GeIn4O4 (Cmc21, #36)
functional: HSE06
atomic volume: 22.3 Å³ per atom

GeN2Ti3 (P63/mmc, #194), (11-20) plane strained biaxially by -2.25%
functional: r2SCAN
atomic volume: 11.3 Å³ per atom

Si2C3 (Imma)
functional: HSE06+D3(BJ)
atomic volume: 10.4 Å³ per atom

CoCuTi (I4mm, #107), (001) plane strained biaxially by +1.6%
functional: EAM (force field)
remark: doubtful: it relaxed to a cell whose proportions differ from the given one's by over 8%
atomic volume: 13.5 Å³ per atom

RbZnCoH6 (P312)
functional: HSEsol
atomic volume: 11.1 Å³ per atom

Ba3In2O6 (I4/mmm, #139), (001) plane strained biaxially by -2.4%
functional: PBEsol
atomic volume: 16.6 Å³ per atom
expt.: unstrained Ba3In2O6 (I4/mmm): volume = 17.29 Å³/atom (diffraction)

MnO3Zr (R3c, #161), (0001) plane strained biaxially by -0.75%
functional: PBEsol
atomic volume: 11.8 Å³ per atom

Cd2LaRh (Cmcm), +3% uniaxial strain along [010]
functional: r2SCAN
atomic volume: 23.1 Å³ per atom

Fe2Se4Zn (C2/m, #12)
functional: PET-OMat-S (machine-learned potential)
remark: doubtful: it relaxed to a cell whose proportions differ from the given one's by over 8%
atomic volume: 18.5 Å³ per atom

GeHfN8Si4 (Pm, #6)
functional: GFN1-xTB (tight binding)
atomic volume: 12.3 Å³ per atom

C4Cl3CoO4Pb (R3, #146)
functional: HSE06+D3(BJ)
atomic volume: 20.4 Å³ per atom

SbSeBr (P3m1)
functional: rev-vdW-DF2
atomic volume: 29.8 Å³ per atom

ZrAu8 (I4/mmm)
functional: MACE-MPA-0 (machine-learned potential)
atomic volume: 18.4 Å³ per atom

Ga2SeSi (Pmm2, #25)
functional: r2SCAN-L
atomic volume: 23.3 Å³ per atom

CuAu-ordered InGaP2 (P-4m2)
functional: GFN1-xTB (tight binding)
atomic volume: 24.1 Å³ per atom

Sr4SiGeO8 (Cmmm)
functional: r2SCAN
atomic volume: 12.5 Å³ per atom